DFT results

At the OFR2 level, InAl2C (P63/mmc, no. 194) (at 2 GPa) shows a density of electronic states g(E) within roughly 0.2 eV on either side of the Fermi level of 0.130 states/eV per atom.
According to DFT-HSE06, MgHg2S2Se (Cmc21, no. 36) has a computed band gap of 1.53 eV.
At the HSE06+D3 level, α-CF4 (C2/c) (at 1 GPa) shows a ρ_calc of 2.408 g/cm³, an average nearest-neighbor distance ⟨d_NN⟩ of 1.325 Å, a shortest F nearest-neighbour distance of 1.324 Å and a longest center-to-vertex distance in the F coordination polyhedron of 1.325 Å.
According to HISS, HfTiPd2Ge4 (P4mm) has a c33 of 211.1 GPa, a c44 of 78.00 GPa, a Poisson's ratio (Voigt–Reuss–Hill average) of 0.288, a polycrystalline longitudinal sound velocity of 4.899 km/s, a S-wave velocity of the polycrystalline material of 2.672 km/s and a Debye temperature from elastic constants of 351.1 K.
At the DFT (LDA) level, Ti2Sn (P63/mmc) (-2.4% biaxial strain in the (10-10) plane) shows a V/N of 16.7 Å3/atom. Measurements on unstrained Ti2Sn (P63/mmc) find a volume of 17.81 Å³/atom (diffraction).
At the rVV10 level, C4H4Cl2 (P-1, no. 2) (at 6 GPa) shows a m_e* of 0.72 m_e.
According to EAM (force field), Mo4Al (I4/m, no. 87) has a bulk elastic modulus of 180 GPa.
At the DFT-PBEsol level, InAlAs2 (P3m1, no. 156) (lattice parameters set to GaAlAs2 values) shows a computed E_g (direct) of 0.750 eV.
According to DFT-r2SCAN, Co2CuAl4 (R-3m, no. 166) has a bulk elastic modulus of 150 GPa.
According to r2SCAN+rVV10, GeAsSe (Pnna, no. 52) has a heat of formation of -0.20 eV/atom.
According to DFT-HSE06, orthorhombic MnAl6 (-2.25% axial strain in the [001] direction) has a density of electronic states g(E) within roughly 0.4 eV on either side of the Fermi level of 0.217 states/eV per atom, an E(ε) − E(0) of 3.857 meV/atom and a tension-positive uniaxial stress of -3.819 GPa.
According to DFT-r2SCAN, Ba2Bi2O7 (C2/m, no. 12) (-3.6% (010) biaxial strain, out-of-plane dimension fixed) has an average nearest-neighbor distance ⟨d_NN⟩ of 2.084 Å, a shortest Ba nearest-neighbour distance of 2.500 Å and a longest center-to-vertex distance in the Ba coordination polyhedron of 2.687 Å.
According to DFT-PBEsol, Ag3TaS3Te (R3m, no. 160) has a directionally averaged hole effective mass (harmonic mean) of 0.622 m_e, a G_Hill of 13.68 GPa, a Hill-averaged Young's modulus of 35.20 GPa, a c11 of 49.27 GPa and a c12 of 18.87 GPa.
According to DFT-PBEsol, Ba2Cu2BiAs (P-6m2, no. 187) (ordered P-6m2 structure with 50% unlike-atom pairs) has a heat of formation of -0.64 eV/atom.
At the TPSSh level, C10H8BrN3O2 (P21/m, no. 11) (+2% (001) biaxial strain, out-of-plane dimension fixed) shows a computed band gap of 3.23 eV.
At the HSE06+D3(BJ) level, SiCl2F3I (Cmce, no. 64) shows a computed band gap of 3.55 eV.
At the PET-OMAD-S (machine-learned potential) level, LaLiCdAs2 (P3m1, no. 156) (biaxially strained by -1.5% in the (0001) plane) shows a V/N of 22.9 Å3/atom.
At the DFT-r2SCAN level, K2ZrCu2S4 (C2/m, no. 12) (lattice parameters set to K2ThCu2S4 values) shows a computed band gap of 0.43 eV.
At the DFT-PBEsol level, Ir3Pt2Al5 (P4/mmm, no. 123) (biaxially strained by +1% in the (001) plane) shows a density of electronic states g(E) within roughly 0.2 eV on either side of the Fermi level of 0.264 states/eV per atom and an average in-plane stress (tensile positive) of 1.922 GPa.
According to TM, PtW2Te3Se3 (R3, no. 146) has a density of electronic states g(E) within roughly 0.2 eV on either side of the Fermi level of 0.715 states/eV per atom.
At the DFT-PBEsol level, an isolated sheet of BiSbTe3 shows a m_e* of 0.09 m_e.
According to DFT-HSE06, Ba2BiSbO2Te3 (Cm, no. 8) has a computed E_g (direct) of 1.469 eV.
At the rVV10 level, C4Te6 (P21/c, no. 14) shows a heat of formation of 0.81 eV/atom.
According to MACE-MPA-0 (machine-learned potential), K2MnCl4Br2 (I4/mmm, no. 139) (+2.4% axial strain in the [001] direction) has a V/N of 29.4 Å3/atom.
According to PBEsol+DMFT, Mn3CoSn4 (P4/mmm, no. 123) has a maximum PM-phase persistent d-shell moment of 3.132 μ_B and a maximum instantaneous local moment of a d shell of 3.353 μ_B.
According to DFT-r2SCAN, Ag3Ge (Pmmn, no. 59) has a V/N of 17.4 Å3/atom.
According to DFT-HSE06, In2Al4PSb5 (Cm, no. 8) (biaxially strained by -3.6% in the (001) plane) has a longest center-to-vertex distance in the P coordination polyhedron of 2.554 Å and an out-of-plane strain ε_⊥ for the (001) orientation of 2.057 %.
At the DFT-PBEsol level, ScSnN2 (P4/mmm) (remark: without LO-TO splitting) shows a top zone-centre optical mode of 395 cm-1.
According to rMS-RPBEl, CoPd (Pmma, no. 51) (biaxially strained by -1.5% in the (001) plane) has a density of electronic states g(E) within roughly 0.2 eV on either side of the Fermi level of 0.668 states/eV per atom, a mean Fermi speed of 3.876 10⁵ m/s, a spin polarisation near the Fermi level of -60.64 % and a largest on-site spin moment of 2.062 μ_B. Measurements on unstrained CoPd (phase not stated) find an ordered moment of 2 μB (for Co, neutron diffraction).
According to r2SCAN+rVV10, B2Se3 (P3121, no. 152) has a m_e* of 1.41 m_e.
At the rVV10 level, C8H14O6Te2 (P-1, no. 2) shows a heat of formation of -0.47 eV/atom.
According to HISS, UPS (I4/mmm, no. 139) has a net magnetization of 0.67 μB per atom. Measurements on UPS (P4/nmm) find a saturation moment per atom of 0.3467 μB (5 K, spontaneous moment from easy-axis magnetisation).